MgCr₂O₄ (I4₁/amd), +3% biaxial strain parallel to (001)
functional: PBEsol
V/N: 10 Å3/atom
observed: unstrained MgCr2O4 (I41/amd): volume 10.31 Å³/atom (diffraction)

SiGeO₄ (Cmmm)
functional: RPBE
V/N: 9 Å3/atom

Cd₃In₂GeO₈ (Cm), uniaxial strain ∥ [100]: -2%
functional: LDA
V/N: 13 Å3/atom

Zr₂MoN₃ (P3̄m1)
functional: PET-OMat-S (machine-learned potential)
V/N: 11 Å3/atom

In5PAs4 (R3m)
functional: GFN1-xTB (tight binding)
V/N: 28 Å3/atom

WMoO₆ (P2₁/m)
functional: PBE
V/N: 14 Å3/atom

Cs₂RuCl₆ (Fm3̄m), uniaxial strain ∥ [001]: -0.75%
functional: CHGNet 0.3.0 (machine-learned potential)
V/N: 33 Å3/atom

GaIn₂N₃ (P3m1)
functional: PBEsol
V/N: 14 Å3/atom